Computed values

ordered Hf$_{0.5}$Zr$_{1.5}$Ni (space group P4mm) / r2SCAN+rVV10 / average volume per atom 18 Å³ per atom
zirconium molybdenum indium carbide Zr$_{3}$MoIn$_{2}$C$_{2}$ (space group P3m1) / PET-MAD-S 1.6 (machine-learned potential) / lowest q = 0 optical phonon frequency ν$_{opt}$ (minus sign if imaginary) 57.18 cm^-1
BiCaFeHfO$_{6}$ (space group R3) / MACE-MPA-0 (machine-learned potential) (remark: not the ground state) / elastic tensor component C$_{44}$ 45.93 GPa / maximum phonon frequency at Γ (simulation cell) 608.3 cm^-1 / alloy formation enthalpy from the R3 parent compounds CaBi$_{2}$HfO$_{6}$ and CaFe$_{2}$HfO$_{6}$ 8.962 meV per atom / ν (Hill average) 0.343 / polycrystalline longitudinal sound velocity 5.281 km/s / speed of sound (shear waves, polycrystal) 2.580 km/s
zinc blende MnN / GGA-PBEsol / bulk modulus B 297 GPa [observed: MnN (I4/mmm): bulk modulus 173 GPa (powder, X-ray diffraction in a diamond anvil cell)]
ordered MgSi$_{0.5}$Ge$_{0.5}$Bi$_{2}$ (space group I$\bar{4}$), fixed Mg$_{2}$SiGeSb$_{4}$ cell / SG4 (remark: without LO-TO splitting) / highest optical phonon frequency at Γ 330 cm^-1
AlGe (space group Cm) / r²SCAN / electronic density of states near the Fermi level (within about 0.2 eV) 0.193 states/eV per atom / average Fermi velocity 11.01 10⁵ m/s
zirconium vanadium gold nitride Zr$_{2}$VAuN (space group P4/mmm) / GGA-PBEsol / lowest q = 0 optical phonon frequency ν$_{opt}$ (minus sign if imaginary) 97.35 cm^-1
NbRuSi (space group P-6m2), on the lattice of NbRuGe / rev-vdW-DF2 / theoretical band-gap energy 0.0 eV [observed: unstrained NbRuSi (TiFeSi type, oI36, Ima2): band gap 0 eV (a metal, no gap)]
HfIrCu (space group Cmcm), +1.6% biaxial strain in the (010) plane / r²SCAN / lowest q = 0 optical phonon frequency ν$_{opt}$ (minus sign if imaginary) 83.31 cm^-1
fergusonite LuO$_{4}$Ta (space group C2/c), under uniaxial strain of -1.5% in the [001] direction, other dimensions fixed / r2SCAN+rVV10 / elastic strain energy 3.181 meV per atom / stress along the uniaxial loading direction (positive for tension) -5.875 GPa
mercury sulfide HgS (space group C2) / MACE-MPA-0+D3(BJ) (machine-learned potential) / average volume per atom 24 Å³ per atom [observed: HgS (F-43m): volume 25.05 Å³/atom (diffraction)]
CoCu$_{2}$Se$_{4}$Si (space group I$\bar{4}$2m) / SevenNet-l3i5 (machine-learned potential) / Debye temperature derived from elastic moduli 245.2 K
BiSb3SeTe5 (space group R3m) / r2SCAN+D3(BJ)-ATM / m$_{e}$* 0.12 m_0
Hf3TaCN3 (space group P3m1) / r²SCAN / electronic density of states near the Fermi level (within about 0.2 eV) 0.234 states/eV per atom
Ru$_{2}$Cu intermetallic (space group I4/mmm) / vdW-DF-C09 / electronic density of states near the Fermi level (within about 0.2 eV) 0.737 states/eV per atom / average Fermi velocity 5.029 10⁵ m/s
hafnium boride Hf$_{2}$B (space group R3m) / optB88-vdW / average volume per atom 16 Å³ per atom
tungsten oxide WO$_{3}$ (space group P2$_{1}$/c), shear strain of +1.2% between the [001] and [010] directions / HSE (remark: doubtful) / elastic strain energy 0.405 meV per atom / shearing stress 0.763 GPa
ordered Pb$_{2}$Te$_{2}$Se$_{0.5}$S$_{0.5}$ (space group P2/m) / rVV10 / average volume per atom 33 Å³ per atom
ZrNi2Al (space group P63/mmc) / HSE / theoretical band-gap energy 0.0 eV [observed: ZrNi2Al (Heusler, Fm-3m): band gap 0 eV (a metal, no gap)]
Pt3In (space group P63/mmc) / LDA / average volume per atom 16 Å³ per atom [observed: Pt3In (Pm-3m): volume 15.86 Å³/atom (diffraction)]
N$_{2}$SiZn (space group P3m1), under 12 GPa / AM05 / theoretical E$_{g}$ (direct) 1.088 eV
ZnLaPtAu intermetallic (space group R3m) / PET-MAD-S 1.6 (machine-learned potential) / bulk modulus B 90 GPa
BaCo$_{2}$Sn$_{2}$ intermetallic (space group I4/mmm) / GGA-PBEsol / lowest q = 0 optical phonon frequency ν$_{opt}$ (minus sign if imaginary) 60.58 cm^-1
MgGe2S2Se (space group Immm) / r²SCAN / E$_{form}$ -0.6 eV per atom